DFT results

1. Ga2AlN3 in I-4m2, -0.75% biaxial strain in the (110) plane: DD-RSH-CAM calculated Eg^dir 4.356 eV [lab value: Ga2AlN3 (alloy, P63mc): band gap 4.09 eV (film, photoluminescence peak)]
2. C5Ge4Si3 in P3m1: vdW-DF-cx DOS near EF (about ±0.4 eV) 0.154 states/eV per atom
3. ordered InAs0.25P0.75 in Pm-3m, -2% uniaxial strain along [110]: PET-OMat-S (machine-learned potential) E_strain 2.012 meV per atom, axial stress under uniaxial loading (tensile positive) -1.495 GPa
4. CoIrPt8 in P4/m: rVV10 enthalpy of formation 0.01 eV atom⁻¹